Simulation summary

compound & space group & functional & calculated VBM–CBM gap [eV] & lab value \\
\hline
Ca$_2$MgP$_2$ (calcium magnesium phosphide) & No. 36 & HSE06 hybrid DFT & 2.1 & - \\
beryllium metaphosphate & No. 169 & DD-r2SCANH & 11.8 & - \\
orthorhombic F$_6$ThTl$_2$ & Pccm, #49 & HSE06 hybrid DFT & 4.8 & - \\
bismuth telluride bromide & No. 156 & HSE06+D3 & 1.6 & band gap = 0.54 eV \\
rubidium tetrafluoroborate & No. 137 & DD-r2SCANH with spin-orbit coupling & 14.7 & - \\
CaTa$_2$B$_6$ (calcium tantalum boride) & No. 191 & DFT (PBE) & 0.0 & - \\
KBS2 & C2/c & HSE06 hybrid DFT & 3.6 & - \\
LCO & No. 122 & r2SCAN+U & 1.4 & - \\
NaMoTe$_2$ (sodium molybdenum telluride) & No. 166 & r2SCAN meta-GGA & 1.1 & - \\
BaFe$_2$OS$_2$ & No. 59 & r2SCAN meta-GGA & 1.1 & - \\
K4BeSb2 & R-3m & DD-RSH-CAM with spin-orbit coupling & 2.2 & - \\
CsPbInSe$_3$ (cesium lead indium selenide) & No. 63 & DFT (PBE) & 0.9 & - \\
CsK2Ag3Bi2 & R-3m & HSE06 hybrid DFT & 1.4 & - \\
NbSiBr$_8$ & No. 12 & r2SCAN+rVV10 & 1.2 & - \\
aluminum thiophosphate & No. 112 & r2SCAN meta-GGA & 3.2 & - \\
LiMo2S4F & P3m1 & HSE06 hybrid DFT & 1.2 & - \\
LiCrTe2 & P-3m1 & HSE06 hybrid DFT & 0.8 & - \\
lutetium tantalate & No. 4 & r2SCAN meta-GGA & 3.7 & - \\
BaLaF$_5$ (barium lanthanum fluoride) & No. 15 & r2SCAN+rVV10 & 7.5 & - \\
sulvanite-type copper niobium sulfide & - & HSEsol & 2.6 & - \\
cubic CsFrI$_6$Sn$_2$ & Fm$\bar{3}$m, #225 & HSE06 hybrid DFT & 0.5 & - \\
ordered Cs$_{0.5}$Li$_{0.5}$BiS$_2$ & No. 63 & DFT (PBE) & 1.1 & - \\
NO3 & Cmme & HSE06 hybrid DFT & 2.9 & - \\
ThSnI$_6$ (thorium tin iodide) & No. 163 & r2SCAN+rVV10 & 2.0 & - \\
Li-Pd-Bi compound Li$_2$PdBi & No. 216 & r2SCAN meta-GGA & 0.0 & - \\
cubic Br$_6$Rb$_2$Th & Fm$\bar{3}$m, #225 & r2SCAN+rVV10 & 4.4 & - \\
KNa$_5$O$_3$ (potassium sodium oxide) & No. 156 & DFT (PBE) & 1.2 & - \\
KAuS (potassium gold sulfide) & No. 63 & HSE06+D3 & 3.0 & - \\
HfTi$_7$C (hafnium titanium carbide) & No. 156 & r2SCAN meta-GGA & 0.0 & - \\
cubic cesium tin trichloride & No. 221 & HSE06 hybrid DFT & 1.1 & band gap = 2.83 eV (cubic perovskite, powder, 300 K, UV-visible diffuse reflectance) \\
LiRuSe$_2$ (lithium ruthenium selenide) & No. 8 & r2SCAN meta-GGA & 0.0 & - \\
Ca$_4$Gd$_3$I$_{17}$ (calcium gadolinium iodide) & No. 8 & r2SCAN meta-GGA & 1.8 & - \\